Calculated properties

| Compound | Symmetry | Case | Method | Remark | Theoretical bandgap [eV] | lab value |
|---|---|---|---|---|---|---|
| FeNiB2 | P21/m | (010) surface, 4.5 Å film | PBEsol | - | 0.00 | - |
| CoMnS₂ | P4̄m2 | - | HSE06+D3(BJ) | - | 0.00 | - |
| Hf₃S₂SeTe₃ | R3 | sheet, 1L nanosheet | HSEsol | - | 0.45 | - |
| NiTiGe half-Heusler (110) surface | - | 9.9 Å thick | HSE06 | - | 0.35 | - |
| PtSSe | P3̄m1 | sheet, 3L | rev-vdW-DF2 | - | 0.29 | - |
| MnCoSe2 | P-4m2 | - | HSE06 | doubtful | 0.41 | - |
| KNaNb2O6 | P4/mmm | - | AM05 | - | 1.46 | - |
| RuTaSi (010) surface | Pnma | 5.8 Å thick | HSE06 | - | 0.00 | bulk RuTaSi (Ima2): band gap = 0 eV (a metal, no gap) |
| PbSi₂Ge₂O₉ | Ama2 | - | r2SCAN0 | - | 5.73 | - |
| RhLuLiSb | Imm2 | - | PBEsol | - | 0.70 | - |
| Ta2NbWIr | Fmm2 | - | HSE06 | - | 0.00 | - |
| Co5Pt6Cu | - | (010) film, about 11 Å thick ({110} on the underlying tetragonal axes), with Fe for the outermost Co | HSE06 | - | 0.00 | - |
| UK₂F₆ | P6̄2m | - | PBEsol | doubtful: the gap is so narrow that the bands may be crossed or inverted | 0.12 | - |
| NiMoNb₄ | P4/mmm | - | HSE06 | - | 0.00 | - |
| MnNaRb₂O₄ | P2₁/m | - | r²SCAN | - | 1.95 | - |
| ZnCd₃STe₃ (112̄0) surface | R3m | 4.4 Å thick | HSE12 | - | 3.18 | - |
| RhSrO₆At (112̄0) surface | P312 | 5.4 Å thick | SCAN+rVV10 | - | 1.04 | - |
| MoNbSi (001) surface | Pnma | 16.1 Å thick | HSE12s | - | 0.00 | - |
| CoKCl₃ | - | (10-10) film, ~12 Å thick, indexed on the ordered crystal's axes | HSE06 | doubtful | 3.73 | - |
| Pd3B2 | R-3c | - | r²SCAN | - | 0.00 | - |
| H₂MnOCl₂ (100) surface | Pnma | 4.4 Å thick | HSE12 | - | 5.04 | - |
| BaAgCuSb2 | - | (100) film, about 7 Å thick (on the ordered crystal's own axes), with Co for the outermost Cu | HISS | - | 0.00 | - |
| Cd3S2Te | Imm2 | (100) surface, 6.4 Å film | HSE06 | - | 2.52 | - |
| In3SeF7 | P3m1 | - | HSE06+D3 | - | 3.96 | - |